{"compound": "calciotantite (CaTa₄O₁₁)", "system": "on the r2SCAN structure", "method": "G0W0 from r2SCAN, plus r2SCAN's shift by spin-orbit coupling", "calculated least direct gap [eV]": 5.45, "observed": "band gap 4.5 eV (optical transmission)"}
{"compound": "Mg₂Pb", "space_group": "Fm3̄m", "system": "on the r2SCAN structure", "method": "HSE06 hybrid DFT", "calculated least direct gap [eV]": 0.65}